First-principles data

Sc<sub>3</sub>MgIn (Cmcm, #63) / r2SCAN+rVV10 / formation energy: -0.29 eV per atom
Cu16Al15SbSe16S16 (P1), no spin / r2SCANh / formation energy: -0.85 eV per atom
6H-SrIrO<sub>3</sub> (C2/c, #15) / r2SCAN / formation energy: -1.81 eV per atom
2H-tungsten disulfide (P6<sub>3</sub>/mmc, #194) / r2SCAN+rVV10 / formation energy: -0.92 eV per atom; vs expt.: formation enthalpy = -259.4 kJ/mol (C7, 298.15 K)
Ti3NbSn2C2 (P3m1) / r2SCAN+rVV10 / formation energy: -0.76 eV per atom
HgIn<sub>2</sub>O<sub>4</sub> (Fd-3m, #227) / r2SCAN+rVV10 / formation energy: -1.47 eV per atom
Sr<sub>3</sub>Sn<sub>2</sub>O<sub>7</sub> (Cmcm, #63) / HSE06 / formation energy: -2.37 eV per atom
AlZr<sub>6</sub>N<sub>4</sub> (Cmcm, #63) / r2SCAN / formation energy: -1.51 eV per atom
CuTa<sub>2</sub>Te<sub>4</sub> (Pm, #6) / r2SCAN+rVV10 / formation energy: -0.34 eV per atom
Y<sub>2</sub>HfO<sub>5</sub> (Pnma, #62) / HSE06 / formation energy: -3.68 eV per atom
ThIrSn (P-62m, #189) / r2SCAN / formation energy: -0.97 eV per atom
Ti<sub>2</sub>SnN (P6<sub>3</sub>/mmc, #194) / r2SCAN / formation energy: -1.16 eV per atom
V<sub>64</sub>PtSi<sub>31</sub>C<sub>32</sub> (P-6m2, #187) / r2SCAN / formation energy: -0.59 eV per atom
Cu<sub>3</sub>ZnMn<sub>2</sub>Ge<sub>2</sub>Se<sub>8</sub> (P-4, #81) / r2SCAN / formation energy: -0.47 eV per atom
YAG garnet / PBEsol / formation energy: -3.35 eV per atom; vs expt.: formation enthalpy = -7177 kJ/mol (298 K, calorimetry)
CaTa<sub>11</sub>Si<sub>24</sub> (C2, #5) / r2SCAN / formation energy: -0.38 eV per atom
Fe<sub>3</sub>Pt<sub>4</sub>Ga (Pmmm, #47) / r2SCAN / formation energy: -0.40 eV per atom
Mg<sub>4</sub>VN<sub>4</sub> (P-1, #2) / r2SCAN+rVV10 / formation energy: -1.05 eV per atom
InGa2AlO6 (Pna21) / r2SCAN / formation energy: -2.29 eV per atom
La<sub>2</sub>HfSe<sub>5</sub> (Pnma, #62) / HSE06 / formation energy: -2.02 eV per atom
Zr<sub>5</sub>GeSb<sub>3</sub> (P6<sub>3</sub>/mcm, #193) / r2SCAN+rVV10 / formation energy: -0.93 eV per atom
Pd<sub>5</sub>TlS (P4/mmm, #123) / r2SCAN / formation energy: -0.27 eV per atom
chalcopyrite ZnGeAs2 (I-42d) / r2SCAN+rVV10 / formation energy: -0.22 eV per atom; vs expt.: formation enthalpy = -73.2 kJ/mol, or -0.19 eV/atom
Y3ThP4 (Cmmm) / r2SCAN+rVV10 / formation energy: -1.86 eV per atom
pyrite-type GeN2 (Pa-3) / r2SCAN / formation energy: 0.20 eV per atom
C49 zirconium disilicide / PBEsol / formation energy: -0.76 eV per atom; vs expt.: formation enthalpy = -159 kJ/mol (C49, 298 K)
CdAlSbSe (Pca2<sub>1</sub>, #29) / r2SCAN+rVV10 / formation energy: -0.50 eV per atom
SrPt<sub>3</sub>Zn<sub>2</sub> (P6/mmm, #191) / r2SCAN / formation energy: -0.83 eV per atom
2H-gallium(II) sulfide / rVV10 / formation energy: -0.67 eV per atom; vs expt.: formation enthalpy = -46.4 kcal/mol (298 K, combustion calorimetry)
AlTi<sub>4</sub>N<sub>3</sub> (P6<sub>3</sub>/mmc, #194) / r2SCAN / formation energy: -1.64 eV per atom
Sc<sub>3</sub>Sb<sub>2</sub>Te (Immm, #71) / r2SCAN / formation energy: -1.21 eV per atom
WCu<sub>63</sub> (Fm-3m, #225) / r2SCAN / formation energy: 0.04 eV per atom